With r2SCAN+U, we obtain for vanadium ferrite (Fe<sub>2</sub>VO<sub>4</sub>) (space group Imma, No. 74) a calculated band-gap energy of 0.76 eV. Calculations on Ta3MoSe2 (space group P4mm) with r2SCAN+rVV10 yield a net magnetization of 0.00 μB per atom. Calculations on NaHgF4 (space group I-4m2) with HSE06 yield a calculated band-gap energy of 2.39 eV. Calculations on NbRhGe (space group Pnma) (compare: elements) with LDA yield a volume V calculated within the local density approximation (LDA) of 14.83 A^3/atom and a formation energy in the local density approximation of -0.677 eV per atom. Calculations on KCuF2 (space group I41/amd) with r²SCAN yield a ρ of 3.58 g/cm3, a formation energy with respect to competing phases of 231 meV atom⁻¹ and a cohesive energy per atom of 3.63 eV per atom. Calculations on manganese(III) fluoride (MnF<sub>3</sub>) (space group P6/mmm, No. 191) with r2SCAN+U yield a volume of 15.4 A^3/atom. Measurements on MnF3 (C2/c) find a volume of 12.55 Å³/atom (diffraction). With r²SCAN, we obtain for ReCrGa<sub>2</sub>O<sub>8</sub> (space group Cmmm, No. 65) (remark: the magnetic order is undecided) a net magnetization of 0.00 μB per atom. With r²SCAN, we obtain for La<sub>2</sub>BaH<sub>6</sub> (space group I4/mmm, No. 139) a ρ of 4.66 g/cm3, a formation energy with respect to competing phases of 40 meV atom⁻¹, a cohesive energy per atom of 3.32 eV per atom and a density of states at the Fermi level of 0.32 per eV per atom. Calculations on Nb<sub>4</sub>Na<sub>2</sub>O<sub>11</sub> (space group R-3c, No. 167) with HSE06 yield a calculated band-gap energy of 4.20 eV. Experiment gives Nb4Na2O11 (C2/c) a band gap of 3.6 eV (powder). With a learned potential, on a structure that the potential relaxed and DFT didn't, we obtain for Pt2TiGa (space group P63/mmc) a volume after relaxation with a machine-learning interatomic potential instead of DFT of 15.78 A^3/atom, an E<sub>f</sub> (MLIP energy and geometry, not DFT-relaxed) of -0.849 eV per atom and a machine-learned force field energy above the hull of competing phases (MLFF-optimised geometry, not optimised by DFT) of 24 meV atom⁻¹. With r²SCAN, we obtain for ordered Sr<sub>3</sub>W<sub>0.5</sub>Mo<sub>0.5</sub>O<sub>6</sub> (space group R-3, No. 148) a ρ of 5.19 g/cm3, a formation energy with respect to competing phases of 25 meV atom⁻¹ and a cohesive energy per atom of 5.83 eV per atom. With r²SCAN, we obtain for Al<sub>4</sub>Co<sub>8</sub>MoNb<sub>3</sub> (space group Pm-3m, No. 221) a ΔH<sub>f</sub> of -0.40 eV per atom.